First-principles data

Within r2SCAN+rVV10, PbAt2 (#166) is found to have a hole mass (harmonic mean over directions) of 0.555 m_e.
Within DFT (r2SCAN), La2NiCu (#123) is found to have an energy of formation of -0.16 eV per atom.
Within optB86b-vdW, trichromium silicide (#225) is found to have an elastic constant C12 of 179.3 GPa, an elastic constant C44 of 124.8 GPa, a largest spin moment on one atom of 0.631 μB, a Poisson's ratio (Hill average) of 0.320, a longitudinal speed of sound in a polycrystal of 7.014 km/s and a transverse speed of sound in a polycrystal of 3.608 km/s. Measurements on Cr3Si (Pm-3n) find a Poisson's ratio of 0.286.
Within DFT (PBEsol), Au2CuPO4 (#1) (at the lattice parameters of Au2CuAsO4) is found to have a mean distance to the nearest neighbour of 1.747 Å and a mean distance from the P site to its 4 nearest neighbours of 1.569 Å.
Within DFT (r2SCAN), LuAgS2 (I41md) (at 6 GPa) is found to have a volume of 19.5 Å³ per atom.
Within DFT (PBEsol), rock-salt indium phosphide is found to have an elastic constant C44 of 28.17 GPa, a Poisson's ratio (Hill average) of 0.299, a longitudinal speed of sound in a polycrystal of 4.857 km/s, a transverse speed of sound in a polycrystal of 2.603 km/s and an elastic Debye temperature of 317.6 K. In the lab, InP (F-43m) shows a Poisson's ratio of 0.36, a longitudinal speed of sound of 4.99 km/s, a transverse speed of sound of 3.1 km/s and a Debye temperature of 321 K.
Within DFT (r2SCAN), Heusler Co2FeGa is found to have a bulk modulus of 202 GPa.
Si2H4O2SSe (#7) was studied in HSE06+D3, where its density equals 2.304 g/cm³, its mean distance to the nearest neighbour equals 1.585 Å, its lattice constant a equals 5.619 Å, its lattice constant b equals 6.297 Å, its lattice constant c equals 8.663 Å and its β of the conventional cell equals 107.2 °.
RbMgAuTe2 (I-4m2) (on the lattice of RbMgAgTe2) was studied in WC, where its computed band gap equals 0.77 eV.
Within DFT (PBEsol), CaLaGaPb (Amm2) (remark: without LO-TO splitting) is found to have a top optical phonon of 167 cm⁻¹.
Within DFT (PBEsol), Ir2Sn2SeS (#7) is found to have a volume of 19.3 Å³ per atom.
Zr2RhNiCu2In2 (#115) was studied in HISS, where its density of states within about 0.2 eV of the Fermi level equals 0.437 states/eV per atom.
TeAsBr (#156) (at the lattice parameters of TeAsI) was studied in r2SCAN+D3(BJ), where its hole mass (harmonic mean over directions) equals 0.923 m_e.
NbVO5 (#129) was studied in HSE12, where its computed smallest direct gap equals 3.478 eV.
rhombohedral selenium (#148) (at p = 4.5 GPa) was studied in r2SCAN+D3(BJ), where its volume equals 22.8 Å³ per atom. Measurements on Se (R-3) at ambient pressure find a volume of 27.51 Å³/atom (diffraction).
Mo2CoAg (#25) was studied in r2SCAN-L (remark: doubtful: it includes the strain energy of another functional's geometry), where its energy of formation equals 0.46 eV per atom.